Computed values

When Y2Au2MgSn in P3m1 is calculated with DFT (LDA), the formation energy is -0.7 eV per atom.
When hafnium oxide in P42/nmc, No. 137 (-3% biaxial strain in the (001) plane) is calculated with DFT-PBE, the energy relative to the unstrained cell is 38.68 meV/atom and the mean in-plane stress, positive in tension is -18.77 GPa.
We ran DFT-PBEsol on BaSr2Nb3O9 in P-3m1, No. 164 and found that its density of states within about 0.4 eV of the Fermi level is 0.238 states/eV per atom.
When WMo2 in P-3m1, No. 164 (+1% biaxial strain in the (0001) plane) is calculated with SCAN, the volume is 16 Å³ per atom.
When an ultrathin sheet of indium monotelluride is calculated with DFT-PBE, the ionization potential is 5.4 eV.
When corundum-type In2O3 in R-3c is calculated with vdW-DF-C09, the calculated smallest direct gap is 0.909 eV. Experiment gives In2O3 (Ia-3) a band gap of 2.6 eV.
We ran MACE-MPA-0 (machine-learned potential) on zirconium(IV) nitride in Fd-3m, No. 227 and found that its shear modulus (Hill average) is 61.14 GPa, its Young's modulus (Hill average) is 164.4 GPa, its elastic constant C11 is 230.9 GPa, its elastic constant C12 is 148.3 GPa, its elastic constant C44 is 79.53 GPa and its Poisson's ratio (Hill average) is 0.344. When Zr3N4 (Pnma) is measured, the Young's modulus is 171.5 GPa (film, mean of five paired hardness and modulus readings).
We ran SevenNet-l3i5+D3(BJ) (machine-learned potential) on Cd3In2SnO8 in Cm, No. 8 (+1.6% biaxial strain in the (010) plane) and found that its energy relative to the unstrained cell is 2.885 meV/atom and its mean in-plane stress, positive in tension is 1.951 GPa.
We ran DFT-PBEsol on K4PCl in P-6m2, No. 187 (remark: doubtful) and found that its hole mass (harmonic mean over directions) is 1.682 m_e.
We ran r2SCAN+D3(BJ) on bismuth arsenide in P63mc, No. 186 (remark: doubtful: it includes the strain energy of another functional's geometry) and found that its formation energy is 0.1 eV per atom.
When Al3GaS6 in R3, No. 146 (+0.75% uniaxial strain along [0001]) is calculated with GW (G0W0@PBE), the calculated smallest direct gap is 3.032 eV.
When CuCrO2 in C2/m is calculated with SevenNet-l3i5 (machine-learned potential) (remark: doubtful), the volume is 11 Å³ per atom. Measurements on CuCrO2 (R-3m) find a volume of 10.91 Å³/atom (diffraction).
We ran DFT-PBEsol on Ruddlesden-Popper Sr2ZrO4 in I4/mmm, No. 139 (-0.8% uniaxial strain along [001]) and found that its mean transverse strain is 0.196 %.
When GaBN2 in P-6m2, No. 187 is calculated with vdW-DF-cx, the mean electron effective mass is 0.78 electron masses.
When Sb2O3 in Fd-3m is calculated with r2SCAN+D3(BJ), the formation energy is -1.5 eV per atom. When Sb2O3 (Fd-3m) is measured, the formation enthalpy is -721 kJ/mol (β, cubic).
We ran DFT-PBEsol on InBiGaAlSb4 in Aem2 and found that its volume is 34 Å³ per atom.
We ran DFT-PBE on rock-salt HfN in Fm-3m (at 20 GPa) and found that its calculated band gap is 0.0 eV. When HfN (Fm-3m) at ambient pressure is measured, the band gap is 0 eV (a metal, no gap).
When Ca2ZrSnO6 in Amm2, No. 38 is calculated with LAK (remark: doubtful), the hole mass (harmonic mean over directions) is 1.661 m_e.
When Y2GaAlO6 in P-6m2, No. 187 is calculated with DFT-PBEsol, the calculated smallest direct gap is 3.274 eV.
We ran SevenNet-l3i5 (machine-learned potential) on ZnGeCSe in I212121 (+1.5% biaxial strain in the (100) plane) and found that its energy relative to the unstrained cell is 2.579 meV/atom and its mean in-plane stress, positive in tension is 1.563 GPa.
We ran optB86b-vdW on WMo3S8 in Pmm2 (+1% biaxial strain in the (010) plane) and found that its calculated smallest direct gap is 1.351 eV.
We ran DFT-r2SCAN on InGaTe2 in C2/m, No. 12 and found that its density is 6.566 g/cm³, its mean distance to the nearest neighbour is 3.013 Å, its lattice constant a is 7.404 Å, its lattice constant b is 4.275 Å, its lattice constant c is 7.451 Å and its β of the conventional cell is 109.4 °.
We ran DFT-PBE on GeSiO4 in Cmmm, No. 65 (-0.75% biaxial strain in the (001) plane) and found that its calculated smallest direct gap is 2.689 eV.
When NbW6 in C2/m (+3% biaxial strain in the (001) plane) is calculated with GFN1-xTB (tight binding), the volume is 18 Å³ per atom.